Crystal, Symmetry, Theory, Remark, Result, experimental value
triclinic W3Bi17O34, "P1, triclinic", r2SCAN, the magnetic order is undecided, largest atomic magnetic moment 0.29 μB; saturation magnetic polarisation Js 0.01 T, -
CeScSi, I4/mmm, r2SCAN+rVV10, -, largest atomic magnetic moment 1.19 μB; saturation magnetic polarisation Js 0.33 T; abs(P(EF)) 84 %; energy gain of the FM state over the most stable alternative spin configuration 66 meV per magnetic atom, "CeScSi (P-1): ordered moment 1.51 μB (for Ce, 1.5 K, neutron powder diffraction)"
cubic Fe3Cr, "Pm-3m, cubic", r2SCAN, -, largest atomic magnetic moment 3.02 μB; saturation magnetic polarisation Js 0.94 T; abs(P(EF)) 91 %, -
orthorhombic Ca2RuO4 (dicalcium ruthenate), "Pbca, orthorhombic", r2SCAN+rVV10, the magnetic order is undecided, largest atomic magnetic moment 1.12 μB; saturation magnetic polarisation Js 0.27 T; energy gain of the FM state over the most stable alternative spin configuration 0.0 meV per magnetic atom, "ordered moment 1.3 μB (for Ru, by neutron diffraction, on a powder)"
triclinic Zn7IrGe8As12P4, "P1, triclinic", HSEsol, -, largest atomic magnetic moment 0.06 μB; saturation magnetic polarisation Js 0.01 T, -
hexagonal CrAs (chromium arsenide), "P63/mmc, hexagonal", r2SCAN, -, largest atomic magnetic moment 2.84 μB; saturation magnetic polarisation Js 0.00 T; abs(P(EF)) 0.00 %; energy gain of the FM state over the most stable alternative spin configuration -26 meV per magnetic atom, "CrAs (orthorhombic MnP-type, Pnma): ordered moment 1.7 μB (powder, for Cr, neutron diffraction); CrAs (zincblende, F-43m): saturation magnetisation 0.704 T"
monoclinic CoSc2Si2, "C2/m, monoclinic", r2SCAN, the magnetic order is undecided, largest atomic magnetic moment 0.70 μB; saturation magnetic polarisation Js 0.06 T; abs(P(EF)) 36 %; energy gain of the FM state over the most stable alternative spin configuration -2 meV per magnetic atom, -
tetragonal LaLiSb, "P4/nmm, tetragonal", r2SCAN+rVV10, -, largest atomic magnetic moment 0.10 μB; saturation magnetic polarisation Js 0.00 T; abs(P(EF)) 0.00 %; energy gain of the FM state over the most stable alternative spin configuration -10 meV per magnetic atom, -
tetragonal V7OsSc8O32, "I-4, tetragonal", r2SCAN, -, largest atomic magnetic moment 0.76 μB; saturation magnetic polarisation Js 0.07 T, -
tetragonal Co14FeGe, "P4/mmm, tetragonal", r2SCAN, -, largest atomic magnetic moment 2.96 μB; saturation magnetic polarisation Js 1.82 T; abs(P(EF)) 60 %; energy gain of the FM state over the most stable alternative spin configuration 85 meV per magnetic atom, -
BaMn2V2O8, I41/acd, r2SCAN+U, -, largest atomic magnetic moment 4.15 μB; saturation magnetic polarisation Js 0.00 T; energy gain of the FM state over the most stable alternative spin configuration -42 meV per magnetic atom, -
orthorhombic Fe2MgY6, "Immm, orthorhombic", r2SCAN, -, largest atomic magnetic moment 2.55 μB; saturation magnetic polarisation Js 0.10 T; abs(P(EF)) 20 %; energy gain of the FM state over the most stable alternative spin configuration 8 meV per magnetic atom, -
monoclinic Hg8Mg7CuO16, "C2/m, monoclinic", r2SCANh, the magnetic order is undecided, largest atomic magnetic moment 0.74 μB; saturation magnetic polarisation Js 0.03 T; energy gain of the FM state over the most stable alternative spin configuration 0.0 meV per magnetic atom, -
triclinic Mn3NiY4O12, "P-1, triclinic", r2SCAN+U, -, largest atomic magnetic moment 3.34 μB; saturation magnetic polarisation Js 0.68 T; energy gain of the FM state over the most stable alternative spin configuration 9 meV per magnetic atom, -
orthorhombic Mo7NbF48, "Immm, orthorhombic", HSE06+D3, the magnetic order is undecided, largest atomic magnetic moment 0.26 μB; saturation magnetic polarisation Js 0.01 T, -
orthorhombic Cu3Sr2O5, "Cmmm, orthorhombic", r2SCAN, -, largest atomic magnetic moment 0.50 μB; saturation magnetic polarisation Js 0.00 T, -
triclinic Al7Sc8CuF48, "P-1, triclinic", r2SCAN, the magnetic order is undecided, largest atomic magnetic moment 1.27 μB; saturation magnetic polarisation Js 0.03 T; energy gain of the FM state over the most stable alternative spin configuration 0.0 meV per magnetic atom, -
monoclinic Rh2Ac5O12, "C2/m, monoclinic", r2SCAN, the magnetic order is undecided, largest atomic magnetic moment 0.70 μB; saturation magnetic polarisation Js 0.11 T; energy gain of the FM state over the most stable alternative spin configuration -4 meV per magnetic atom, -
orthorhombic Hf4MnCa23O32, "Cmmm, orthorhombic", r2SCAN0, the magnetic order is undecided, largest atomic magnetic moment 4.41 μB; saturation magnetic polarisation Js 0.07 T, -
tetragonal FeZr16Si7, "I422, tetragonal", r2SCAN, -, largest atomic magnetic moment 2.40 μB; saturation magnetic polarisation Js 0.03 T; abs(P(EF)) 26 %; energy gain of the FM state over the most stable alternative spin configuration 8 meV per magnetic atom, -
tetragonal CoLa2BaO5, "P4/mbm, tetragonal", r2SCAN, -, largest atomic magnetic moment 0.92 μB; saturation magnetic polarisation Js 0.09 T, -
monoclinic RhCd3Hg8Te8S4, "Cm, monoclinic", r2SCAN+rVV10, -, largest atomic magnetic moment 0.45 μB; saturation magnetic polarisation Js 0.00 T; energy gain of the FM state over the most stable alternative spin configuration -7 meV per magnetic atom, -
orthorhombic Ni2Mn, "Cmmm, orthorhombic", r2SCAN, the magnetic order is undecided, largest atomic magnetic moment 3.55 μB; saturation magnetic polarisation Js 1.65 T; abs(P(EF)) 47 %; energy gain of the FM state over the most stable alternative spin configuration 3 meV per magnetic atom, -
triclinic Al4Mn3La12Se28, "P1, triclinic", r2SCAN, the magnetic order is undecided, largest atomic magnetic moment 4.30 μB; saturation magnetic polarisation Js 0.03 T; energy gain of the FM state over the most stable alternative spin configuration -12 meV per magnetic atom, -